- orthorhombic TiCoIrAl (No. 47), +1% biaxial strain in the (010) plane: PBE cell volume per atom 14 Å³/atom
- cubic Laves phase ZrZn2: PBE cell volume per atom 17 Å³/atom [lab value: volume 16.86 Å³/atom (diffraction)]
- monoclinic ordered Cd0.25Zn0.75Te (No. 8), -0.75% biaxial strain in the (001) plane: WC cell volume per atom 30 Å³/atom
- cubic KLaSn2O6 (No. 225): MACE-MPA-0 (machine-learned potential) cell volume per atom 14 Å³/atom